First-principles data

Q: What does PET-OMAD-S (machine-learned potential) give for Ga3AlAs2Sb2 (Cmm2)?
A: The mean atomic volume is 25.6 A^3/atom.

Experimentally, unstrained CaMoO4 (I41/a) has a highest zone-centre phonon of 879 cm⁻¹ (spontaneous Raman).
Task: estimate the DFT-PBEsol result for scheelite-type calcium molybdate (+1% equibiaxial strain in (001)) (remark: without LO-TO splitting).
Answer: highest Γ-point phonon frequency 875 1/cm

Q: What does rVV10 give for InGaSb2Se2Te4 (Pm) (remark: without LO-TO splitting)?
A: The highest Γ-point phonon frequency is 179 1/cm.

Task: estimate the HISS result for ZnSnBi2 (I-42d).
Answer: arithmetic mean of the Voigt and Reuss shear moduli 22.96 GPa, VRH Young's modulus 58.43 GPa, elastic constant C11 62.30 GPa, elastic constant C12 32.94 GPa, elastic constant C13 32.42 GPa and elastic constant C33 64.67 GPa

Q: What does MACE-MPA-0 (machine-learned potential) give for W2TaVC4 (R-3m) (remark: without LO-TO splitting)?
A: The highest Γ-point phonon frequency is 584 1/cm.

Task: estimate the PET-MAD-S 1.6 (machine-learned potential) result for PdPt3Te4 (C2/m).
Answer: mean atomic volume 21.9 A^3/atom

Task: estimate the DFT-r2SCAN result for HfZrMo2 (Fm-3m).
Answer: mean atomic volume 18.3 A^3/atom

Task: estimate the vdW-DF3-opt2 result for TlHF2 (R-3m) (+0.5% strain applied along the [0001] axis).
Answer: strain energy 0.017 meV per atom and uniaxial stress (tension positive) 0.074 GPa

Q: What does OFR2 give for ScCuAl2 (P4/mmm)?
A: The mean atomic volume is 15.9 A^3/atom.

Q: What does MGGAC give for rhombohedral aluminum carbide (uniaxially strained by -1.5% along [1-100], zero transverse strain)?
A: The calculated min. direct gap is 2.703 eV.

Task: estimate the PET-OMAD-S (machine-learned potential) result for Cs3RbTe4 (Pm).
Answer: polycrystalline shear wave velocity 1.318 km s⁻¹ and Debye temperature ΘD from the average sound velocity 125.7 K

Q: What does DFT-r2SCAN give for CaCdCu4O6 (Pmm2) (+3% equibiaxial strain in (100))?
A: The mean atomic volume is 12.5 A^3/atom.

Q: What does DFT-HSE06 give for Mg2Pd2Al (Immm) (+0.5% strain applied along the [001] axis)?
A: The mean atomic volume is 17.5 A^3/atom.

Task: estimate the DFT-HSE06 result for CaMgTe2 (R-3m).
Answer: calculated band gap 2.34 eV

In experiments on unstrained BN (hBN, P63/mmc), the exciton binding energy is 149 meV (single crystal, optical absorption and cathodoluminescence). In experiments on unstrained BN (zincblende, F-43m), the refractive index is 2.117 (visible range).
Q: What does HSE06+BSE give for r-boron nitride (R3m) (uniaxially strained by +3% along [11-20], zero transverse strain)?
A: The lowest direct exciton binding energy is 0.831 eV, the lowest optically allowed excitonic transition energy is 5.077 eV and the RI at 589 nm (incl. excitons) is 2.226.

When unstrained WS2 (R3m) is measured, the volume is 17.74 Å³/atom (diffraction).
Q: What does rev-vdW-DF2 give for 3R-tungsten disulfide (R3m) (+0.5% strain applied along the [11-20] axis)?
A: The mean atomic volume is 18.0 A^3/atom.

Task: estimate the r²SCAN+SOC result for In2ZrF6 (C2/m) (-2% uniaxial strain along [100]).
Answer: strain energy 1.079 meV per atom and uniaxial stress (tension positive) -0.900 GPa

Task: estimate the GW (G₀W₀@HSE06) result for NBrCl (P-1) (+2.4% biaxial strain in the (100) plane).
Answer: calculated band gap 5.04 eV

Task: estimate the PET-OMat-S (machine-learned potential) result for In4GaP4As (I-4m2).
Answer: lowest optical-branch frequency at the BZ center (negative for an imaginary mode) 48.23 1/cm

Q: What does PET-OMAD-S+D3(BJ) (machine-learned potential) give for rhombohedral zinc indium sulfide (+1.5% equibiaxial strain in (0001))?
A: The strain energy is 3.339 meV per atom and the mean in-plane normal stress in the tension-positive convention is 1.607 GPa.

When unstrained NiMn (L1_0, P4/mmm) is measured, the band gap is 0 eV (a metal, no gap).
Task: estimate the DFT-HSE06 result for B2 NiMn (+1.5% strain applied along the [111] axis).
Answer: calculated band gap 0.00 eV

Task: estimate the DFT-PBEsol result for Ta3NbCN3 (Pm).
Answer: Debye temperature ΘD from the average sound velocity 615.9 K

Task: estimate the PET-OMAD-S (machine-learned potential) result for RbLi2PBr6 (R-3).
Answer: bulk modulus B 14 GPa

Q: What does r²SCAN+D3(BJ) give for zirconium ditelluride (ZrTe2) (R-3m) ((0001) plane strained biaxially by +1%, remaining dimensions unchanged) (remark: without LO-TO splitting)?
A: The highest Γ-point phonon frequency is 211 1/cm.